Simulation summary

tetragonal Ge1 Nb1 Ti1 (#139) was studied in PBEsol, where its formation enthalpy equals -0.6 eV atom⁻¹.
A (110)-oriented film of Ag1 Hf1 Mg1 Zr1 (around 9 angstroms thick, outermost silver swapped out for gold) was studied in SG4, where its workfunction equals 3.7 eV.
The neutral point defect V<sub>Tl</sub> in rhombohedral Bi1 Cs1 Li1 Tl1 (#160) (relative to the pure elements, supercell of 32 atoms) was studied in SG4 (remark: doubtful: it includes the strain energy of another functional's geometry), where its defect formation energy equals 0.8 eV.
InSbSe (Cm) was studied in r2SCAN+D3(BJ), where its cell volume per atom equals 34 Å³/atom.
Within r²SCAN, the point defect In<sub>Cu</sub> in cubic Cu1 Pt7 (#225) (1 of 4 replaced) (remark: doubtful) is found to have an energy of substitution of -1.2 eV.
Within r2SCAN+D4, the (110) surface of Cu2SiS3 (Cmc21) (5.4 Å film) is found to have an ionization potential of 5.5 eV.
The point defect Mo<sub>Zn</sub> in wurtzite ZnTe (1 of 18 replaced) was studied in LDA (remark: doubtful: a missing or small moment may come from starting with too little spin, or none), where its calculated widest band gap in the vicinity of the Fermi level equals 0.896 eV and its calculated gap between the highest occupied and lowest unoccupied levels equals 0.118 eV. Experimentally, ZnTe (P63mc) has a band gap of 2.3 eV (nanostructure, micro-photoluminescence of single nanowires at room temperature).
La2Pd2SiGe3 (Amm2) was studied in SCAN+rVV10 (remark: doubtful: it includes the strain energy of another functional's geometry), where its excess enthalpy over a mechanical mixture of Cmcm LaPdGe<sub>2</sub> and Cmcm LaPdSi<sub>2</sub> equals 18.80 meV/atom.
Within HSE06, hexagonal Co1 Nb1 Ru1 (#194) (remark: doubtful: it includes the strain energy of another functional's geometry) is found to have a formation enthalpy of -0.1 eV atom⁻¹.
The (100) surface plane of orthorhombic Cu1 Ge2 P3 (#44) (film 7.6 angstroms in thickness) was studied in rev-vdW-DF2 (remark: doubtful: it includes the strain energy of another functional's geometry), where its γ<sub>surf</sub> equals 0.9 J/m^2.
monoclinic Ga1 In3 N6 Sc2 (#12) was studied in r2SCAN+SOC, where its effective mass of electrons equals 0.12 m0.
The (001) surface plane of orthorhombic Nb1 Ni1 Si1 (#62) (film 10.5 angstroms in thickness) was studied in r²SCAN, where its γ<sub>surf</sub> equals 2.9 J/m^2.